Calculated properties

At the r²SCAN level, monoclinic ordered Hg₀.₅Zn₀.₅S₀.₅Se₀.₅ (No. 8) shows an E_f of -0.53 eV per atom.

According to r²SCAN, cubic KTlRuF₆ (No. 216) (remark: doubtful: the average over energy may be far from the value at the Fermi level itself, and can even change the other way) has a mean density of states in a window of roughly ±0.2 eV centred on E_F of 0.879 states/eV per atom.

According to r²SCAN+D3(BJ), monoclinic C₃H₆N₂S (No. 14) (under an applied pressure of 0.5 GPa) has a lowest optical phonon frequency at Γ (imaginary shown as negative) of 26.87 cm-1.

At the GGA-PBEsol level, rhombohedral Mo₁₅Sn₂Se₁₉ (No. 167) ((0001)-plane biaxial strain: -1%) shows a theoretical electronic band gap of 0.00 eV.

According to MACE-MPA-0 (machine-learned potential), monoclinic AlTa₂W₅ (No. 6) has a lowest optical phonon frequency at Γ (imaginary shown as negative) of 103.4 cm-1.

According to GGA-PBEsol, rhombohedral Fe₂CoMn₃Ni₂ (No. 160) (remark: doubtful) has a theoretical electronic band gap of 0.00 eV.

According to HSE06, tetragonal MgZrF₆ (No. 123) (P4/mmm ordering, 33% unlike pairs) has a mean atomic volume of 16.8 Å³ per atom.

At the AM05 level, Cs3MoO3Cl3 (R3) (remark: doubtful) shows an electron effective mass m* of 4.81 mₑ.

At the LDA level, orthorhombic ordered Mg₀.₅Cd₀.₅SnO₂ (No. 65) (keeping the MgCdZn₂O₄ lattice) shows a mean density of states in a window of roughly ±0.2 eV centred on E_F of 0.273 states/eV per atom.

At the r²SCAN level, cubic Ba₂LuWO₆ (No. 225) shows a theoretical electronic band gap of 0.00 eV.

At the r²SCAN level, monoclinic HgAlInS₂Te₂ (No. 5) shows a mean atomic volume of 29.8 Å³ per atom.

At the rVV10 level, monoclinic NbMn₂S₆ (No. 12) (remark: without LO-TO splitting) shows an ω_max(Γ) of 360 cm-1.

At the r²SCAN level, Sc4IrNi2Zn (R-3m) (-1.5% uniaxial strain along [1-100]) shows an a-axis length of 4.496 Å, a lattice parameter c of 22.48 Å, a crystal density of 6.954 g/cc, an average distance from each atom to its closest neighbor of 2.734 Å, a minimum first-shell distance around Sc of 2.723 Å and a distance from Sc to its farthest first-shell neighbor of 3.304 Å.

According to r²SCAN, YSc4Ir5 (P4/mmm) has an E_f of -1.08 eV per atom.

According to r²SCAN+rVV10, tetragonal SO₂ (No. 136) has a mean atomic volume of 10.2 Å³ per atom. In the lab, SO2 (Aea2) shows a volume of 18.45 Å³/atom (143 K, diffraction).

According to GGA-PBEsol, orthorhombic Ta₂Ru₃IrCo₂ (No. 25) has a mean density of states in a window of roughly ±0.2 eV centred on E_F of 0.971 states/eV per atom.